Within r²SCAN+rVV10, inverse spinel In₂MgS₄ (space group Imma) is found to have an atomic volume of 22 A^3/atom. Experiment gives In2MgS4 (Fd-3m) a volume of 21.80 Å³/atom (diffraction). Within r²SCAN, LiZnInS2 (space group R3m) is found to have an atomic volume of 20 A^3/atom. monoclinic LuKRb₂F₆ was studied in r²SCAN+rVV10, where its heat of formation equals -3.6 eV atom⁻¹. PbCa₃Se (space group Pm3̄m) was studied in r²SCAN+rVV10, where its calculated minimum vertical gap between the valence and conduction bands equals 0.15 eV. Within r²SCAN, SrNaP (space group P6̄2m) is found to have a heat of formation of -1.0 eV atom⁻¹. SnInLi₂ (space group P4/mmm) was studied in r²SCAN+rVV10, where its magnetic moment equals 0.0 μB per atom. Rh₂CaBaH₆ (space group Fm3̄m) was studied in r²SCAN, where its electrical resistivity of a square nanowire 8 nm wide at 300 K (r2SCAN) equals 9.6 μΩ-cm. Ca₃Na₉O₄ (space group R3̄m) was studied in r²SCAN, where its theoretical density equals 1.70 g/cm3, its cohesive energy equals 3.10 eV atom⁻¹ and its density of states at the Fermi level equals 0.26 per eV per atom. Rb2PdC2 (space group Pbcn) was studied in r²SCAN+rVV10, where its magnetic moment equals 0.0 μB per atom. Within HSE, glaserite K₃NaS₂O₈ is found to have a calculated minimum vertical gap between the valence and conduction bands of 7.38 eV, a theoretical density of 2.64 g/cm3 and an energy above the lowest-energy combination of other phases of -2 meV per atom. Experimentally, it has a density of 2.7 g/cm³ (glaserite (aphthitalite)). MoK₃H₉ (space group P6₃/mmc) was studied in r²SCAN+rVV10, where its theoretical density equals 2.08 g/cm3, its energy above the lowest-energy combination of other phases equals -72 meV per atom and its cohesive energy equals 2.61 eV atom⁻¹. I-WCu₂S₄ was studied in r²SCAN, where its atomic volume equals 21 A^3/atom. In₂CdSe₄ (space group P4̄2m) was studied in HSE06 with spin-orbit coupling, where its HSE06 lowest direct band gap minus fundamental band gap, both including spin–orbit coupling equals 0.00 eV and its valley splitting at the valence band maximum (HSE06) equals 0.000 meV. Within r²SCAN, Ca3Y6Cu5Si5 (space group P-6m2) is found to have a heat of formation of -0.6 eV atom⁻¹. Within r²SCAN+rVV10, Cs3PO2S2 (space group Pnma) is found to have an atomic volume of 28 A^3/atom. Within G0W0 from r²SCAN (with r²SCAN's spin-orbit coupling added), PtLi₂H₆ (space group Fm3̄m) is found to have a minimum vertical band gap from one-shot GW with spin-orbit coupling of 6.46 eV and a calculated energy difference between the lowest direct and fundamental quasiparticle gaps (G₀W₀ including spin–orbit coupling) of 1.53 eV.